DFT results

When a (100) film of Ta4NbC5 (about 9 Å thick ({211} on the underlying cubic axes), with Hf for the outermost Ta) is calculated with DFT (r2SCAN), the work function φ is 3.7 eV. When a (111)-oriented slab of gold (about 7 Å thick, with Cu for the outermost Au) is calculated with DFT (r2SCAN), the work function φ is 4.6 eV. We ran PBE+D3(BJ) on a two-dimensional (2D) nanosheet of ScNbS4 in P2/m (2 layers) and found that its work function φ is 6.1 eV. We ran DFT-PBEsol on a (10-10)-oriented slab of BaMg2 (about 11 Å thick) and found that its work function φ is 2.5 eV. When a (10-10)-oriented surface of MoRe in R-3m (6.4 Å film) is calculated with DFT-PBEsol, the work function φ is 4.2 eV. When a (110)-oriented surface of B1 indium nitride (6.6 Å film) is calculated with DFT-PBEsol, the work function φ is 4.5 eV. We ran DFT-PBE on a (100)-oriented surface of Na2Au3 in Immm (7.1 Å film) and found that its work function φ is 4.0 eV. When a (100)-oriented surface of rutile vanadium dioxide (9.2 Å film) is calculated with DFT-PBE, the work function φ is 5.8 eV. In experiments on VO2 (P21/c), the work function is 4.81 eV. When a (10-10)-oriented surface of HfZr2N3 in P-3m1 (5.6 Å film) is calculated with optB88-vdW, the work function φ is 4.0 eV. When a (001)-oriented surface of Al2Cu in Immm (12.4 Å film) is calculated with DFT-PBE, the work function φ is 4.0 eV. When the (0001) surface of LiFe6Ge4 in R-3m (19.1 Å film) is calculated with r²SCAN+rVV10 (remark: doubtful), the work function φ is 5.0 eV. We ran DFT-PBE on a (10-10)-oriented surface of tantalum nitride in P63/mmc (10.1 Å film) and found that its work function φ is 4.4 eV. Experimentally, TaN (phase not stated) has a work function of 4.3 eV (film, approximate, gate metal). We ran DFT (r2SCAN) on a (010)-oriented surface of HfTiN in Cmmm (3.7 Å film) and found that its work function φ is 3.8 eV. When Re_{Mo} in a sheet of molybdenum disulfide (1 in 12) is calculated with DFT-PBE, the work function φ is 4.2 eV. When a (001)-oriented surface of HfMo2Si6 in C222 (13.0 Å film) is calculated with DFT (r2SCAN), the work function φ is 4.2 eV. When a (100)-oriented surface of Hg3In in Pmmn (11.4 Å film) is calculated with DFT-PBE, the work function φ is 4.1 eV. We ran DFT-PBE on a two-dimensional (2D) nanosheet of 1T-tantalum disulfide (2 layers) and found that its work function φ is 5.1 eV. As measured, TaS2 (P-3m1) has a work function of 5.2 eV. When a (010)-oriented surface of HfZr4N5 in Immm (9.1 Å film) is calculated with DFT-PBEsol, the work function φ is 2.2 eV. We ran PBE+D3(BJ) on a two-dimensional (2D) nanosheet of Nb3Se2S4 in P1 (2 layers) and found that its work function φ is 5.9 eV. We ran DFT-PBEsol on a (100)-oriented surface of PdNiSi2 in P21 (4.5 Å film) and found that its work function φ is 4.9 eV. When a (11-20)-oriented surface of CuZn in R-3m (7.9 Å film) is calculated with PBE+D3, the work function φ is 4.1 eV. When the (100) surface of Zr3Ga2 in P4/mbm (14.5 Å film) is calculated with DFT (LDA), the work function φ is 3.9 eV. When Nb substituting for Ta in a sheet of TaSe2 (1 in 12) is calculated with DFT-PBEsol, the work function φ is 4.8 eV. When a (10-10)-oriented surface of NbMo2 in P-3m1 (5.3 Å film) is calculated with DFT-PBE (remark: doubtful: the cells may differ in a second way, such as a distortion that only some of them made, so their differences needn't come from the stated change), the work function φ is 4.1 eV. We ran PBE+D3(BJ) on a two-dimensional (2D) nanosheet of niobium dioxide in P63/mmc (3 layers) and found that its work function φ is 7.0 eV. When a (100) film of InSb (about 8 Å thick, with Bi for the outermost Sb) is calculated with DFT-PBEsol, the work function φ is 4.4 eV. When a two-dimensional (2D) nanosheet of 1T-titanium ditelluride in P-3m1 (2 layers) is calculated with DFT (LDA), the work function φ is 5.0 eV. Measurements on TiTe2 (1T-CdI2 type, P-3m1) find a work function of 5.5 eV ((001) face, very-low-energy electron diffraction). We ran DFT-PBE on the (110) surface of TaNb3 in Fm-3m (6.9 Å film) and found that its work function φ is 4.6 eV. When the (100) surface of PtNiGeSi in Pmn21 (7.0 Å film) is calculated with DFT-PBE, the work function φ is 4.7 eV. We ran DFT-PBE on a (001)-oriented slab of titanium (about 12 Å thick, with Ag for the outermost Ti) and found that its work function φ is 3.7 eV. When the (100) surface of Fe4Ni in C2/m (17.5 Å film) is calculated with DFT-PBE, the work function φ is 4.1 eV. We ran DFT-PBEsol on a (001)-oriented slab of CoFe (about 8 Å thick ({110} on the underlying cubic axes), with Mn for the outermost Fe) and found that its work function φ is 4.8 eV.